Simulation summary

compound; space group; system; method; average volume per atom [Å³ per atom]; experiment
rocksalt scandium monoantimonide; -; -; PBEsol; 25; volume = 25.05 Å³/atom (diffraction)
trigonal Zn₆S₅Se; No. 156; +0.75% biaxial strain in the (0001) plane; Stillinger-Weber (force field); 20; -
tetragonal HfSi₄C₃Ge₂; No. 119; -; MACE-MPA-0 (machine-learned potential); 15; -
orthorhombic CSi₅; No. 44; -; PBE; 17; -
monoclinic ScGa₂AlN₄; No. 6; -; PET-OMAD-S (machine-learned potential); 12; -
orthorhombic YSc₄N₅; No. 71; +1.5% biaxial strain in the (001) plane; PBE; 12; -
hexagonal K₂NF; No. 187; at 5 GPa; PET-OMat-S (machine-learned potential); 18; -
rhombohedral potassium metaniobate; -; started as R3c; PBE; 13; KNbO3 (P4mm): volume = 12.98 Å³/atom (diffraction)
hexagonal Ti₂MoAlC₂; No. 186; -; PET-OMat-S (machine-learned potential); 12; -
rhombohedral ordered GaP₀.₆As₀.₄; No. 160; +0.5% uniaxial strain along [0001]; GFN1-xTB (tight binding); 23; -
monoclinic CuSbBr₄; No. 10; at 1 GPa; LDA; 26; -
BiAsPI; P3m1; at 1 GPa; PBEsol; 26; -
cubic dimagnesium silicide; No. 225; -; PBE; 21; volume = 21.34 Å³/atom (diffraction)
trigonal HgZn₂S₃; No. 156; -; Stillinger-Weber (force field); 21; -
cubic W₃Ni; No. 221; -; PBEsol; 14; -
bcc elemental chromium; -; at 6 GPa; ADP (force field); 12; Cr (Im-3m) at ambient pressure: volume = 11.99 Å³/atom (diffraction)